Stillinger-Weber (force field) run on Hg5SSe3Te [Imm2] (remark: without LO-TO splitting) finished: highest zone-center phonon frequency = 333 cm-1
HSE06 hybrid DFT run on K2ThCu2S4 [C2/m, #12], (100) plane strained biaxially by +1% finished: calculated band gap = 2.05 eV; vs expt.: unstrained K2ThCu2S4 (C2/m): band gap = 2.17 eV (optical measurement)
r2SCAN meta-GGA run on Ti4PAsBiSb [P2/m, #10], (001) plane strained biaxially by +3% finished: lattice constant a = 6.678 Å, lattice constant b = 3.799 Å, lattice constant c = 6.630 Å, density = 6.572 g/cm³, mean distance to the nearest neighbour = 2.573 Å, shortest distance from P to its first shell of neighbours = 2.413 Å
mBEEF run on Ti2Nb2Ru [I4/mmm, #139] finished: volume = 16.0 Å³/atom
PET-OMat-S (machine-learned potential) run on LaAg3Si [I4mm, #107] finished: shear modulus (Hill average) = 19.07 GPa, Young's modulus (Hill average) = 52.74 GPa, Poisson's ratio (Hill average) = 0.383, longitudinal speed of sound in a polycrystal = 3.644 km/s, transverse speed of sound in a polycrystal = 1.588 km/s, elastic Debye temperature = 191.9 K
GW (G₀W₀@HSE06) run on Ga3AlAs2Sb2 [Pmm2] finished: calculated band gap = 1.03 eV
r2SCAN+D4 run on KRbAsOF5 [Imm2, #44] finished: mean electronic relative permittivity = 2.055, long-wavelength refractive index (mean over directions) = 1.434
r2SCAN+D3(BJ) run on SnPtS4 [P-3m1, #164] finished: volume = 20.8 Å³/atom
rVV10 run on Mo3PtS7Te [P3m1, #156] finished: formation energy = -0.55 eV/atom
PET-OMat-S (machine-learned potential) run on Sr2PtH4 [I4/mmm, #139] finished: volume = 14.9 Å³/atom
r2SCAN meta-GGA run on In2Ga2AlAs5 [I-4m2, #119], (001) plane strained biaxially by -0.8% finished: lowest optical phonon at the zone centre (negative if imaginary) = 48.90 cm⁻¹
PET-MAD-S 1.6 (machine-learned potential) run on Mo6GaSi [Pm-3, #200] finished: lowest optical phonon at the zone centre (negative if imaginary) = 142.9 cm⁻¹